Crystal & Space group & Case & lab value & Theory & Remark & Result \\
\hline
WZ indium monophosphide(10-10) surface & - & 7.3 Å thick film & InP (F-43m): electron affinity 4.4 eV (approximate value) & HSE06@PBE & - & electron affinity 3.9 eV \\
TiRuO4 & Cmmm & - & - & DFT (PBE) & - & density of states within about 0.4 eV of the Fermi level 0.536 states/eV per atom; spin polarisation near the Fermi level -37.70 %; largest spin moment on one atom 0.758 μB \\
zirconium(001) surface & No. 225 & 11.2 Å thick film & Zr (P63/mmc): work function 4.05 eV (thermionic) & MS2 & - & work function 3.9 eV \\
WC-type niobium(III) nitride(11-20) surface & - & 4.4 Å thick film & - & r2SCAN+rVV10 & doubtful: it includes the strain energy of another functional's geometry & surface energy 3.5 J/m² \\
SnCuO$_{2}$ & No. 99 & sheet, 4-layer slab & - & DFT-LDA & doubtful & work function 5.1 eV \\
HfPtBi & I4mm & (110) surface, 7.2 Å film & - & r2SCAN meta-GGA & - & calculated band gap 0.0 eV \\
ε-Cu$_{3}$Sn(100) surface & No. 59 & 4.3 Å thick film & - & DFT (PBEsol) & doubtful & density of states within about 0.2 eV of the Fermi level 0.447 states/eV per atom \\
IrPdSi$_{2}$ & No. 31 & - & - & DFT (PBEsol) & - & density of states within about 0.4 eV of the Fermi level 0.191 states/eV per atom \\
palladium(001) surface & No. 225 & 5.8 Å thick film & - & DFT (PBE) & - & density of states within about 0.2 eV of the Fermi level 2.343 states/eV per atom \\
calcium manganese oxide(100) surface & No. 62 & 8.0 Å thick film & - & r2SCAN meta-GGA & not the ground state & electron affinity 5.7 eV \\
ordered Cd$_{0.75}$Zn$_{0.25}$Te$_{0.5}$S$_{0.5}$ & No. 35 & - & - & PET-MAD-S 1.6+D3(BJ) (machine-learned potential) & - & shear modulus (Hill average) 17.32 GPa; Young's modulus (Hill average) 46.76 GPa; highest zone-centre vibration of the computed cell 266.4 cm⁻¹; energy of mixing from Cd3ZnTe4 and Cd3ZnS4 in the P-43m structure 42.38 meV/atom; Poisson's ratio (Hill average) 0.349; longitudinal speed of sound in a polycrystal 3.729 km/s \\
wurtzite MgTe & P63mc & (10-10) surface, 16.0 Å film & - & WC & - & ionization potential 5.9 eV \\
In3GaTe2SeS & Cm & - & - & DFT-LDA & doubtful: it includes the strain energy of another functional's geometry & energy of mixing from In4Te2SeS and Ga4Te2SeS in the Cm structure -3.050 meV/atom \\
triiron aluminide & - & (110) film, ~8 Å thick & - & r2SCAN meta-GGA & - & net moment 1.9 μB per atom \\
VTaC2 & P-6 & - & - & LDA (VWN) & - & density of states within about 0.4 eV of the Fermi level 0.549 states/eV per atom \\
PdNiGe$_{2}$ & No. 31 & - & - & PET-OMat-S (machine-learned potential) & - & energy of formation -0.3 eV per atom \\
paraelectric caesium dihydrogen phosphate & - & - & a = 7.912, b = 6.383, c = 4.882 Å (295 K, on the paper's own axes) & DFT (PBEsol) & - & lattice constant a 4.874 Å; lattice constant b 6.260 Å; lattice constant c 7.814 Å \\
trisilicon tetranitride & - & (0001) film, ~7 Å thick & - & HSE06@PBE & - & calculated band gap 3.3 eV \\
rhombohedral C3S & - & N incorporated on the O sublattice (N$_{\mathrm{O}}$) (site 1 of 9), 1-in-15 replacement & - & DFT (PBEsol) & - & lattice constant a 7.095 Å; lattice constant c 25.17 Å; mean distance from the doped site to its nearest neighbour 1.727 Å; change in volume per atom 0.559 % \\
ordered In$_{2}$S$_{2.5}$Se$_{0.5}$ & No. 5 & neutral S-on-Se antisite (S$_{\mathrm{Se}}$), supercell size: 40 atoms & - & HSE06 hybrid DFT & - & calculated widest gap near the Fermi level 1.198 eV; calculated gap between filled and empty levels 1.198 eV \\
magnesium gallium oxide & No. 141 & In incorporated on the Ga sublattice (In$_{\mathrm{Ga}}$), 1-in-8 replacement & - & PBE+D3(BJ) & - & calculated widest gap near the Fermi level 2.636 eV; calculated gap between filled and empty levels 2.636 eV \\
low cristobalite (silicon(IV) oxide) & - & (100)-oriented surface, 5.0 Å thick film & bulk SiO2 (phase not stated): band gap 9.0 eV (indirect) & DFT (PBE) & - & calculated band gap 6.6 eV \\
ordered Hf$_{0.25}$Ti$_{0.25}$Zr$_{0.5}$O$_{2}$ & No. 42 & F incorporated on the O sublattice (F$_{\mathrm{O}}$) (4-fold site), 1-in-16 replacement & - & r2SCAN meta-GGA & doubtful: differences from other cells or methods may come from unequal k-meshes, smearings or other settings & largest spin moment on one atom 0.653 μB \\
TiCrP & P-62m & As substituting for P (6-fold site), 11.1% As & - & r2SCAN meta-GGA & - & lattice constant a 6.394 Å; lattice constant c 3.259 Å; mean distance from the doped site to its 6 nearest neighbours 2.370 Å; change in volume per atom 1.315 % \\
alpha′-CoFe & - & neutral Co-on-Fe antisite (Co$_{\mathrm{Fe}}$), 32-site supercell, μ_Fe at the Fe-rich limit & - & DFT (PBE) & - & defect formation energy 0.5 eV \\
ordered Ge$_{0.5}$Si$_{2.5}$N$_{4}$ & No. 82 & Al incorporated on the Si sublattice (Al$_{\mathrm{Si}}$) (site 1 of 2), 1-in-10 replacement & - & DFT (PBE) & - & calculated widest gap near the Fermi level 3.567 eV; calculated gap between filled and empty levels 0.000 eV \\
LaBi$_{2}$O$_{4}$Cl & No. 123 & neutral La-on-Bi antisite (La$_{\mathrm{Bi}}$), 32-atom host supercell, chemical potentials taken from the elemental phases & - & PBEsol+D3(BJ) & doubtful: it includes the strain energy of another functional's geometry & defect formation energy -5.5 eV \\
θ-TaN & P-6m2 & neutral N vacancy, 36-atom cell, N-rich & - & DFT (PBE) & - & defect formation energy 4.7 eV \\
zinc tungsten oxide(001) surface & No. 13 & 5.0 Å thick film & - & vdW-DF & - & surface energy 0.6 J/m² \\
Hf$_{3}$Si$_{3}$N$_{8}$ & No. 146 & neutral N-site vacancy (V$_{\mathrm{N}}$) (next to 1 Si), supercell size: 28 atoms & - & PBE0@PBE & - & calculated widest gap near the Fermi level 1.919 eV; calculated gap between filled and empty levels 1.788 eV; net spin moment of the cell 1 μB; largest spin moment on one atom 0.195 μB \\
ThSi2-type BaGe2 & I41/amd & (110) surface, 10.0 Å film & - & PET-OMat-S (machine-learned potential) & - & surface energy 0.4 J/m² \\
InScNBi & P3m1 & (11-20) surface, 5.3 Å film & - & revPBE & doubtful: it includes the strain energy of another functional's geometry & surface energy -0.2 J/m² \\